crystal	space group	system	functional	remark	computed Eg [eV]	expt.
tetragonal C1 N1 Nb1 Zr1	P4/mmm, #123	(110)-oriented surface, 4.5 Å film	DFT-r2SCAN	-	0.00	-
InAlO3	R3m	-	DFT (LDA)	-	1.88	-
orthorhombic tungsten trioxide	Cmcm, #63	-	HSE06@PBE	-	3.01	WO3 (P21/c): band gap = 2.8 eV (approximate)
InN	F-43m	(110) surface, 7.1 Å film	DFT-PBE	-	0.65	bulk InN (zincblende, F-43m): band gap = 0.61 eV (direct)
Ruddlesden-Popper Ba2PbO4	I4/mmm	(001) surface, 6.7 Å film	DFT-PBE	-	1.44	Ba2PbO4 (I4/mmm): optical gap = 1.45 eV (from a Tauc plot, at an unstated temperature, by diffuse reflectance, on a powder)
hexagonal hafnium antimonide Hf₃Sb	P6₃/mmc, #194	(0001)-oriented surface, 5.1 Å film	PBE+rVV10L	-	0.00	-
orthorhombic intermetallic NaSn₂	Fmmm, #69	(100)-oriented surface, 11.6 Å film	DFT-PBEsol	-	0.00	-
orthorhombic scandium indium nitride Sc₂InN₃	Immm, #71	(001)-oriented surface, 14.4 Å film	DFT-PBEsol	-	0.29	-
WC-type niobium nitride	-	(112̄0)-oriented surface, 5.8 Å film	PW91	-	0.00	bulk NbN (δ, cubic, Fm-3m): band gap = 0 eV (a metal, no gap)
Bi2O2Se	I4/mmm	(100) surface, 3.9 Å film	DFT-PBEsol	-	1.51	-
Al2PAs	R3m	(11-20) surface, 9.9 Å film	HSE06@PBE	-	1.56	-
monoclinic Se1 Te2	C2, #5	(100)-oriented surface, 7.2 Å film	DFT-r2SCAN	doubtful: the k-points may have missed a band edge, or a crossing of bands	1.00	-